{"compound": "arsenopyrite (iron arsenide sulfide)", "method": "HSE06", "calculated Eg [eV]": 1.31, "lab value": "band gap = 0.78 eV"}
{"compound": "orthorhombic Al2MgGeN4", "space_group": "Pmn21", "method": "HSE06", "calculated Eg [eV]": 4.87}
{"compound": "zincblende zinc monosulfide", "space_group": "F-43m", "method": "r2SCAN", "calculated Eg [eV]": 2.70, "lab value": "band gap = 3.8 eV (sphalerite, p-type)"}
{"compound": "beta-indium(II) selenide", "space_group": "P63/mmc", "method": "HSE06", "calculated Eg [eV]": 1.11, "lab value": "band gap = 1.34 eV (as the energy of the lowest free exciton, at 17 K, by optical absorption, on a single crystal)"}